SrCaS2 in R-3m by PBE -> volume per atom 25.5 Å³ per atom
HgS₃Sr₂ in C2/m, no. 12 by r2SCAN -> volume per atom 27.9 Å³ per atom
PbO₂ (lead dioxide) in Pnma, no. 62 by PBE -> volume per atom 13.3 Å³ per atom; vs observed: PbO2 (P42/mnm): volume = 13.88 Å³/atom (diffraction)
Cs₄FeO₃ in P1̄, no. 2 by r²SCAN+rVV10 -> volume per atom 25.8 Å³ per atom
LaNiSiH in I41md by PBE -> volume per atom 15.6 Å³ per atom
Cs₂HgI₄ (cesium tetraiodomercurate) in P2₁/m, no. 11 by r²SCAN+rVV10 -> volume per atom 47.2 Å³ per atom; vs observed: Cs2HgI4 (P21): volume = 50.80 Å³/atom (diffraction)
NiPdSi in Pnma, no. 62 by r2SCAN -> volume per atom 12.4 Å³ per atom
Mg₂O₁₂Zr₅ in P1, no. 1, NM calculation by PBE -> volume per atom 11.9 Å³ per atom
Co₂C (dicobalt carbide) in Pnnm, no. 58 by r2SCAN -> volume per atom 9.0 Å³ per atom; vs observed: volume = 9.38 Å³/atom (diffraction)
VO (vanadium monoxide) in Pmmn, no. 59 by r²SCAN+U -> volume per atom 10.0 Å³ per atom; vs observed: VO (Fm-3m): volume = 8.74 Å³/atom (diffraction)
LaTaO4 in I41/amd by r2SCAN -> volume per atom 16.6 Å³ per atom; vs observed: LaTaO4 (Cmc21): volume = 13.61 Å³/atom (diffraction)
SiC (silicon carbide) in Pbam, no. 55 by PBE -> volume per atom 10.7 Å³ per atom; vs observed: SiC (R3m): volume = 10.33 Å³/atom (diffraction)